Calculated properties

Crystal & Symmetry & System & Method & Remark & Result & expt. \\
\hline
orthorhombic BaSrZr2O6 & Amm2 & - & SevenNet-l3i5+D3(BJ) (machine-learned potential) & - & lowest optical phonon at the zone centre (negative if imaginary) -32.44 cm⁻¹ & - \\
Mg2Zn & P-62m & - & revPBE & - & density of states within about 0.2 eV of the Fermi level 0.355 states/eV per atom; energy relative to the P-6m2 structure -22.08 meV/atom & - \\
SnGeBi4Se8 & - & nanosheet, strained +0.5% along both in-plane axes & PET-OMat-S+D3(BJ) (machine-learned potential) & - & energy relative to the unstrained cell 0.235 meV/atom; mean in-plane stress, positive in tension 0.361 N/m & - \\
monoclinic InAlAsSb & Pm & in the unit cell of GaAlAsSb & PBEsol & - & mean distance to the nearest neighbour 2.494 Å; mean distance from the In site to its 4 nearest neighbours 2.631 Å & - \\
TiGe2O6 & C222 & - & PBE & doubtful & electron effective mass 1.83 m_e & - \\
tetragonal TlYTe2 & I4/mcm & - & PBEsol & - & volume 32.3 Å³/atom & - \\
tetragonal NbP & I4_1md & -3% equibiaxial strain in (001) & PBEsol & - & lattice constant a 3.220 Å; lattice constant c 11.66 Å; density 6.811 g/cm³; mean distance to the nearest neighbour 2.486 Å; shortest distance from P to its first shell of neighbours 2.486 Å; longest distance from P to its first shell of neighbours 2.503 Å & unstrained NbP (I41md): a = 3.331, c = 11.365 Å; unstrained NbP (tetragonal, I41md): density 6.5 g/cm³ (298 K) \\
tetragonal Na4BaN2 & I4_1/amd & - & PET-OMat-S+D3(BJ) (machine-learned potential) & - & volume 21.4 Å³/atom & - \\
half-Heusler YNiBi & - & +3% equibiaxial strain in (001) & revPBE & without LO-TO splitting & highest zone-center phonon 168 cm-1 & - \\
WMoSe2Te2 & P3m1 & - & GW (G₀W₀@PBE) & doubtful & computed band gap 0.92 eV & - \\
tetragonal Na2Mn2AsSb & P4mm & -2.4% axial strain in the [110] direction & PBEsol & - & volume 20.6 Å³/atom & - \\
tetragonal IrCoAl2 & P4/mmm & - & SevenNet-0 (machine-learned potential) & - & volume 12.7 Å³/atom & - \\
WO3 & Pm-3m & -3% biaxial strain in the (110) plane, other dimensions held & PBEsol & - & energy relative to the unstrained cell 48.35 meV/atom; mean in-plane stress, positive in tension -20.19 GPa & - \\
orthorhombic GeBi2SeTe3 & Imm2 & - & PBEsol & - & density 7.150 g/cm³; mean distance to the nearest neighbour 2.833 Å; lattice constant a 5.995 Å; lattice constant b 6.081 Å; lattice constant c 12.13 Å; mean distance from the Bi site to its 6 nearest neighbours 3.055 Å & - \\
theta-Al2O3 & C2/m & +1% biaxial strain in the (001) plane & HSE06@PBE & - & computed band gap 6.37 eV & unstrained Al2O3 (θ, C2/m): band gap 7.4 eV \\
rhombohedral Ni3SO6 & R3 & - & PBE0 & - & magnetic moment 0.20 μB/atom & - \\
wurtzite BeSe & - & - & r2SCAN & - & volume 17.3 Å³/atom & - \\
β-SiC & - & -1.5% axial strain in the [110] direction & r2SCAN & - & volume 10.3 Å³/atom & unstrained SiC (F-43m): volume 10.35 Å³/atom (diffraction) \\
TiNbC2 & P4/mmm & - & PET-MAD-S 1.6 (machine-learned potential) & - & formation energy -0.90 eV/atom & - \\
rhombohedral InBN2 & R3m & - & PET-OMAD-S (machine-learned potential) & without LO-TO splitting & highest zone-center phonon 1143 cm-1 & - \\
cubic Ag3Al & Fm-3m & - & WC & - & density of states within about 0.2 eV of the Fermi level 0.265 states/eV per atom; mean Fermi velocity 13.39 10⁵ m/s & - \\
orthorhombic FeNiB & Ima2 & at p = 8 GPa & LDA & - & magnetic moment 0.56 μB/atom & - \\
monoclinic TaNbMo2S8 & Pm & -1.2% axial strain in the [010] direction & GFN1-xTB (tight binding) & - & density of states within about 0.4 eV of the Fermi level 0.566 states/eV per atom; energy relative to the unstrained cell 0.954 meV/atom; uniaxial stress, positive in tension -1.863 GPa & - \\
monoclinic TiV3O8 & C2/m & strained +1.5% in shear between [100] and [010] & HSE03 & - & largest spin moment on one atom 0.823 μB & - \\